Calculated properties

Q: What does DFT (PBEsol) give for cubic CsCaHfNbO6 (space group F-43m, no. 216) (remark: doubtful)?
A: The hole effective mass (harmonic mean over directions) is 1.418 m_0.

Q: What does DFT (PBEsol) give for MnP-type NiSi (space group Pnma) (at 10 GPa)?
A: The D(E) averaged from about 0.2 eV below to about 0.2 eV above EF is 0.233 states/eV per atom.

Task: estimate the PET-MAD-S 1.6 (machine-learned potential) result for Hf2ZrC2N (space group I4mm).
Answer: formation energy per atom -1.43 eV/atom

Q: What does AM05 give for hexagonal ThAu2 intermetallic (space group P6/mmm, no. 191) (at a pressure of 1.5 GPa)?
A: The mean atomic volume is 21.6 Å3/atom.
As measured, ThAu2 (P6/mmm) at ambient pressure has a volume of 22.25 Å³/atom (diffraction).

Task: estimate the GLLB-SC result for cubic double perovskite Cs2NaBiI6 (+1.5% (111) biaxial strain, out-of-plane dimension fixed).
Answer: calculated minimum direct energy gap 4.243 eV

Task: estimate the PBE+U result for hexagonal cesium rubidium vanadium oxide (Cs2Rb6VO6) (space group P6_3cm, no. 185).
Answer: magnetic moment per atom 0.00 μ_B/atom

Q: What does SevenNet-l3i5+D3(BJ) (machine-learned potential) give for tetragonal lanthanum scandium niobium oxide (LaScNb2O8) (space group I-4, no. 82)?
A: The formation energy per atom is -3.03 eV/atom.

Task: estimate the DFT (PBEsol) result for orthorhombic Ba3B2As4 (space group P2_12_12_1, no. 19) (+1% biaxial strain parallel to (010)).
Answer: maximum distance from As to its first-shell neighbors 1.874 Å and out-of-plane strain normal to (010) -0.774 %

Task: estimate the SevenNet-l3i5 (machine-learned potential) result for tetragonal scandium aluminum nitride (Sc2AlN3) (space group I4/mmm, no. 139).
Answer: Hill shear modulus 136.8 GPa, isotropic Young's modulus in the Voigt–Reuss–Hill (VRH) scheme 338.4 GPa, C11 410.4 GPa, C12 103.5 GPa, C13 137.3 GPa and C33 355.7 GPa

Task: estimate the revPBE result for hexagonal tantalum niobium carbide (Ta2NbC3) (space group P-6, no. 174) (remark: without LO-TO splitting).
Answer: ω_max(Γ) 772 1/cm

Q: What does DFT (PBE) give for hexagonal titanium rhenium telluride (TiReTe4) (space group P-6m2, no. 187) (at a pressure of 3 GPa)?
A: The DOS spin polarization near EF is 12.07 % and the largest atomic spin magnetic moment is 0.374 μ_B.

Task: estimate the GFN1-xTB (tight binding) result for 4H-Si.
Answer: mean atomic volume 22.0 Å3/atom
Measurements on Si (Fd-3m) find a volume of 20.02 Å³/atom (300 K, diffraction).